Calculated properties

r2SCAN gives AlPd6Te (P4/mmm) a bulk modulus of 160 GPa.
SevenNet-l3i5 (machine-learned potential) predicts that ordered Ga0.875Al0.125P0.5As0.5 (#160) has a bulk modulus of 65 GPa.
MACE-MPA-0 (machine-learned potential) predicts that Y8CoAg2 (#12) has a bulk modulus of 53 GPa.
r2SCAN+rVV10 gives α-MoB2 a bulk modulus of 317 GPa. Experiment gives MoB2 (P6/mmm) a bulk modulus of 317 GPa (powder, synchrotron XRD in a diamond anvil cell to 32.1 GPa).